ordered Mg0.4Zn0.6O in R-3m, under 3 GPa by DFT-PBE → dilatation ΔV/V -1.786 %
Ba3In2O6 in I4/mmm, -2.4% biaxial strain in the (100) plane, other dimensions held by DFT-PBEsol (remark: doubtful) → d_min(Ba–first shell) 2.505 angstrom
BrCa2Cl5K2 in Cmmm by PET-MAD-S 1.6+D3(BJ) (machine-learned potential) → V/N 31.2 Å³ per atom
Hf2IrO8V in Cmm2 by DFT-r2SCAN → formation enthalpy -2.78 eV/atom
Pb6S3SeTe2 in C2/m, -1% biaxial strain parallel to (100) by DFT-PBE → a-axis length 14.67 angstrom, b lattice parameter 4.358 angstrom, cell length c 12.34 angstrom, mass per unit volume 7.765 g cm⁻³, mean nearest-neighbour distance 3.034 angstrom, d_min(Se–first shell) 3.101 angstrom
ordered Si1.5Ge0.5C in Cc by DFT-HSE06 → computed minimum direct band gap 0.850 eV
Cs2LiVS4 in Fddd by DFT-PBEsol → formation enthalpy -1.23 eV/atom
TiMo5N6 in C2/m by PET-OMAD-S (machine-learned potential) → formation enthalpy -0.81 eV/atom
HfO4V in I-4m2 by DFT-PBE → N(E) within ~0.2 eV of E_F 0.563 states/eV per atom, DOS spin polarization near E_F 99.51 %, largest local magnetic moment (spin contribution) 1.186 Bohr magnetons
CuZnSn2O6 in R3, at 4 GPa by PBE+D3 → computed electronic band gap 0.00 eV
ordered Ge0.5Si0.5O2 in P21, under biaxial strain of +1.5% in the (001) plane, other dimensions fixed by DFT-PBEsol → hole conductivity effective mass (directional harmonic mean) 2.742 m₀, E_strain 0.596 meV/atom, mean in-plane stress σ_∥ (positive = tensile) 0.700 GPa
Ge4Si3C in Cm by GFN1-xTB (tight binding) → V/N 20.4 Å³ per atom
willemite-II silicon nitride in I-43d, under uniaxial strain of +2% in the [001] direction by DFT-r2SCAN → computed electronic band gap 4.61 eV [experiment: unstrained Si3N4 (amorphous): band gap = 5.0 eV (stoichiometric)]
LaMn2Ni3 in P6/mmm by revPBE → magnetic moment 1.28 μ_B/atom
GaAlP2 in Pmn21 by PBEsol+D3 → V/N 20.3 Å³ per atom
Al2NP in P3m1, -1% biaxial strain parallel to (0001) by DFT (LDA) → V/N 14.4 Å³ per atom
rock-salt terbium nitride, under uniaxial strain of +1.6% in the [111] direction by DFT-PBEsol → magnetic moment 3.03 μ_B/atom [experiment: unstrained TbN (Fm-3m): saturation moment per atom = 3.15 μB (0 K)]
In2Na2S3 in C2/m by RPBE → CBM effective mass 0.27 m₀
Ag3Au3Sn2 in R3m by PW91 → formation enthalpy -0.01 eV/atom
ordered WSe1.5Te0.5 in P3m1 by PBE+rVV10L → V/N 21.9 Å³ per atom
AsAuClTl in P3m1 by rev-vdW-DF2 → a-axis length 4.284 angstrom, cell length c 7.832 angstrom, mass per unit volume 6.827 g cm⁻³, mean nearest-neighbour distance 2.680 angstrom, d_min(Cl–first shell) 2.886 angstrom, first-shell Cl bond distance (max.) 2.886 angstrom
CdPbS2 in R-3m by DFT-PBEsol (remark: doubtful) → low-frequency dielectric constant 59.0
MoSeTe in R3m, -1% biaxial strain in the (0001) plane by GW (G₀W₀@PBE) → computed electronic band gap 0.85 eV
CoInSn2 in P-6m2 by DFT-r2SCAN (remark: doubtful) → N(E) within ~0.2 eV of E_F 0.673 states/eV per atom
Pt2S6Sn in P-31m by PBE+D3(BJ) → hole conductivity effective mass (directional harmonic mean) 0.742 m₀, Voigt–Reuss–Hill shear modulus 23.39 GPa, E_Hill 59.00 GPa, second-order elastic constant C11 162.9 GPa, second-order elastic constant C12 44.79 GPa
C2TaV in P4/mmm by DFT-PBEsol → second-order elastic constant C13 117.8 GPa, second-order elastic constant C33 749.8 GPa, second-order elastic constant C44 184.8 GPa
Ga3InSe3Te in P3m1, +1.5% biaxial strain parallel to (0001) by PET-OMAD-S+D3(BJ) (machine-learned potential) (remark: without LO-TO splitting) → highest phonon wavenumber at q = 0 (without LO–TO splitting) 289 cm-1
chromium thiophosphate, two-dimensional structure, biaxially strained in plane by +1% by DFT-HSE06 → magnetic moment 0.50 μ_B/atom
KMgH3 in Pm-3m by DFT-PBEsol → V/N 12.5 Å³ per atom [experiment: volume = 13.04 Å³/atom (diffraction)]
Ag2FeMn3O8 in Pmc21 by PBE+U → largest local magnetic moment (spin contribution) 4.270 Bohr magnetons
Mg4N in Pm-3m by DFT-PBEsol (remark: doubtful: it includes the strain energy of another functional's geometry) → formation enthalpy -0.22 eV/atom
GeBr4 in P21/c by HSE06@PBE → computed minimum direct band gap 4.236 eV